DFT results

HgZn3Se2Te2 (space group R3m), uniaxial [1-100] strain of +1% by DFT-PBEsol (remark: without LO-TO splitting) -> top zone-centre optical mode 219 cm^-1
ScTaP (space group P4/nmm) by DFT-PBEsol (remark: without LO-TO splitting) -> top zone-centre optical mode 331 cm^-1
Co2HfGa (space group P4/mmm), (001) in-plane biaxial strain of +3% by r2SCAN+SOC -> net magnetization 0.26 μB per atom [experimental value: unstrained Co2HfGa (Fm-3m): saturation moment per atom 0.15 μB]
Cu2SnSeTe2 (space group Cmc21), constrained to the Cu2GeSeTe2 lattice by DFT-r2SCAN -> density of states N(E) averaged over approximately E_F ± 0.4 eV 0.190 states/eV per atom
TaTi3Sb2P2 (space group P3m1) by DFT-PBEsol -> formation energy from the elements -0.87 eV/atom
BaMgOPo (space group P63mc) by DFT-PBEsol (remark: without LO-TO splitting) -> top zone-centre optical mode 613 cm^-1
AlB2N3 (space group Imm2), -1% biaxial strain in the (010) plane by PBEsol on HSE06 bands + spin-orbit coupling -> spherically averaged electron mobility μ_n (300 K) 666.4 cm²/(V s), mean μ_e in the strained plane at 300 K 682.6 cm²/(V s), μ_e,⊥(300 K) along the strain-plane normal 634.1 cm²/(V s), directionally averaged hole mobility at 300 K 164.3 cm²/(V s), mean mobility of holes parallel to the strained plane at 300 K 233.7 cm²/(V s), p-type carrier mobility at 300 K, perpendicular to the plane of applied strain 25.69 cm²/(V s)
MgCuGa (space group P-62m), constrained to the MgCuAl lattice by DFT-HSE06 -> density of states N(E) averaged over approximately E_F ± 0.2 eV 0.260 states/eV per atom
PbCdSnS3 (space group P3m1), (0001) in-plane biaxial strain of -0.75% by DFT (LDA) -> V/N 22.1 A^3/atom
CaYIr2Ga (space group Imm2) by optB88-vdW (remark: doubtful: it includes the strain energy of another functional's geometry) -> formation energy from the elements -0.81 eV/atom
HfTiB4 (space group Pmmm) by DFT-PBEsol -> bulk modulus B 261 GPa
Rb3CuI2 (space group Immm), (001) in-plane biaxial strain of +1.5% by SG4 (remark: without LO-TO splitting) -> top zone-centre optical mode 73 cm^-1
Ta2MoLi (space group P4/mmm), constrained to the Ta2MoZn lattice by DFT (LDA) -> density of states N(E) averaged over approximately E_F ± 0.2 eV 0.793 states/eV per atom, avg. Fermi velocity v_F 3.816 10⁵ m/s
Pb2OSe (space group I-42d) by DFT (LDA) (remark: doubtful: the gap is so narrow that the bands may be crossed or inverted) -> calculated band gap 0.02 eV
CaY2TiO6 (space group R3), on the lattice of CaIn2TiO6 by GW (G0W0 from HSE06) -> calculated band gap 6.37 eV
In7P6Sb (space group R3m), +1.5% shear, axes [1-100] and [11-20] by PET-OMAD-S (machine-learned potential) (remark: without LO-TO splitting) -> top zone-centre optical mode 324 cm^-1